HSE06+D3(BJ) run on CdHg2S2Se (space group C2), neutral V_Se, simulation box of 24 atoms finished: theoretical largest energy gap near the Fermi level = 2.204 eV, theoretical HOMO-LUMO energy gap ΔEHL = 2.204 eV
HSEsol run on BaSrTa2O7 (space group Immm) finished: theoretical largest energy gap near the Fermi level = 3.660 eV, theoretical HOMO-LUMO energy gap ΔEHL = 3.660 eV
r²SCAN+rVV10 run on monoclinic InVO4 (space group C2/m) finished: theoretical largest energy gap near the Fermi level = 3.347 eV, theoretical HOMO-LUMO energy gap ΔEHL = 3.347 eV
HSE06 run on NaLi4NBr2 (space group R-3m), neutral V_Li (6-fold site), simulation box of 32 atoms finished: theoretical largest energy gap near the Fermi level = 1.903 eV, theoretical HOMO-LUMO energy gap ΔEHL = 0.000 eV, net spin magnetization integrated over the cell = 1 Bohr magnetons, largest local spin magnetic moment μ_spin = 0.410 Bohr magnetons
HSE06 run on CdZn3Sn2O8 (space group R-3m), neutral V_O (next to 1 Sn and 3 Zn), simulation box of 28 atoms finished: theoretical largest energy gap near the Fermi level = 1.290 eV, theoretical HOMO-LUMO energy gap ΔEHL = 1.290 eV
DD-r²SCANH run on HfZrTiS6 (space group P3m1), P_S (site 1 of 6), sublattice concentration 1/24 (remark: doubtful) finished: theoretical largest energy gap near the Fermi level = 0.671 eV, net spin magnetization integrated over the cell = 0.000 Bohr magnetons, largest local spin magnetic moment μ_spin = 0.000 Bohr magnetons
HSE06 run on Li2PtO3 (space group C2/m), Cd_Li (site 1 of 3), sublattice concentration 1/12 finished: theoretical largest energy gap near the Fermi level = 3.095 eV, theoretical HOMO-LUMO energy gap ΔEHL = 0.000 eV; vs lab value: undoped Li2PtO3 (C2/m): band gap 2.3 eV (UV-visible reflectance)
LDA run on CaAl2O4 (space group P21/m) finished: theoretical largest energy gap near the Fermi level = 4.993 eV, theoretical HOMO-LUMO energy gap ΔEHL = 4.993 eV
HSE06 run on AuAgF6 (space group P312), Cd_Ag, sublattice concentration 1/6 finished: theoretical largest energy gap near the Fermi level = 1.877 eV, theoretical HOMO-LUMO energy gap ΔEHL = 0.000 eV
HSE06 run on Ga4AlPSb4 (space group Imm2) finished: theoretical largest energy gap near the Fermi level = 0.816 eV, theoretical HOMO-LUMO energy gap ΔEHL = 0.816 eV
HISS run on Mg2SiO4 (space group P-3m1), Bi_Si, sublattice concentration 1/6 finished: theoretical largest energy gap near the Fermi level = 2.995 eV, theoretical HOMO-LUMO energy gap ΔEHL = 2.118 eV, net spin magnetization integrated over the cell = 1 Bohr magnetons, largest local spin magnetic moment μ_spin = 0.304 Bohr magnetons; vs lab value: undoped Mg2SiO4 (forsterite, Pnma): band gap 8.4 eV (single crystal)
HSE06 run on SrCaSn2Te4 (space group P2/m), neutral Sn_Te (next to 2 Ca, 3 Sn and 1 Sr), simulation box of 32 atoms (remark: doubtful: the moment doesn't fit the electron count, so bands are partly filled on this k-mesh) finished: theoretical largest energy gap near the Fermi level = 1.131 eV, theoretical HOMO-LUMO energy gap ΔEHL = 0.000 eV, net spin magnetization integrated over the cell = 1 Bohr magnetons, largest local spin magnetic moment μ_spin = 0.256 Bohr magnetons
LC-ωPBE run on CuHgF5 (space group P-1) (remark: doubtful) finished: theoretical largest energy gap near the Fermi level = 7.195 eV
LDA run on Rb2SrCaAs2 (space group P-4m2), neutral V_Ca, simulation box of 24 atoms (remark: doubtful: the moment doesn't fit the electron count, so bands are partly filled on this k-mesh) finished: theoretical largest energy gap near the Fermi level = 0.746 eV, theoretical HOMO-LUMO energy gap ΔEHL = 0.000 eV
N12-SX run on Mg2HfTi3O10 (space group Cm) finished: theoretical largest energy gap near the Fermi level = 4.697 eV, theoretical HOMO-LUMO energy gap ΔEHL = 4.697 eV
HSEsol run on NaH3Co2Mo2O10 (space group C2/m) finished: theoretical largest energy gap near the Fermi level = 3.885 eV, theoretical HOMO-LUMO energy gap ΔEHL = 3.885 eV, largest local spin magnetic moment μ_spin = 2.704 Bohr magnetons
DD-RSH-CAM run on post-perovskite MgGeO3, Au_Mg, sublattice concentration 1/6 finished: theoretical largest energy gap near the Fermi level = 4.096 eV, theoretical HOMO-LUMO energy gap ΔEHL = 4.096 eV, net spin magnetization integrated over the cell = 1 Bohr magnetons, largest local spin magnetic moment μ_spin = 0.585 Bohr magnetons; vs lab value: undoped MgGeO3 (Pbca): optical gap 5.68 eV (polycrystal, 295 K, diffuse reflectance)
PBEsol run on beta-ZnMoO4 finished: theoretical largest energy gap near the Fermi level = 2.138 eV, theoretical HOMO-LUMO energy gap ΔEHL = 2.138 eV; vs lab value: band gap 3.22 eV (wolframite)
HSE06 run on wolframite-type NiMoO4 (space group P2/c), Sb substituting for Mo, 1 in 4 (remark: not the ground state) finished: theoretical largest energy gap near the Fermi level = 1.285 eV, theoretical HOMO-LUMO energy gap ΔEHL = 0.770 eV, net spin magnetization integrated over the cell = 7 Bohr magnetons, largest local spin magnetic moment μ_spin = 1.709 Bohr magnetons; vs lab value: undoped NiMoO4 (P2/c): band gap 1.7 eV (polycrystal, 295 K, optical reflectance edge)
r²SCAN run on Cd2Zn3SSe4 (space group C2), neutral V_Se (next to 1 Cd and 3 Zn), simulation box of 40 atoms finished: theoretical largest energy gap near the Fermi level = 1.651 eV, theoretical HOMO-LUMO energy gap ΔEHL = 1.651 eV
RS-DDH run on K2NiF4-type Ca2SiO4 (space group I4/mmm), Ta substituting for Ca, 1 in 10 finished: theoretical largest energy gap near the Fermi level = 3.376 eV, theoretical HOMO-LUMO energy gap ΔEHL = 2.947 eV, net spin magnetization integrated over the cell = 3 Bohr magnetons, largest local spin magnetic moment μ_spin = 1.454 Bohr magnetons
vdW-DF-cx run on KGeO6I (space group P312), neutral O interstitial, 27-atom cell (remark: doubtful) finished: theoretical largest energy gap near the Fermi level = 1.887 eV
PBEsol0 run on Lu2MnSe4 (space group I41/amd) finished: theoretical largest energy gap near the Fermi level = 2.270 eV, theoretical HOMO-LUMO energy gap ΔEHL = 2.270 eV, largest local spin magnetic moment μ_spin = 4.550 Bohr magnetons
BEEF-vdW run on BeSiP2 (space group I-42d), Cu_Be, sublattice concentration 1/16 finished: theoretical largest energy gap near the Fermi level = 1.250 eV, theoretical HOMO-LUMO energy gap ΔEHL = 0.000 eV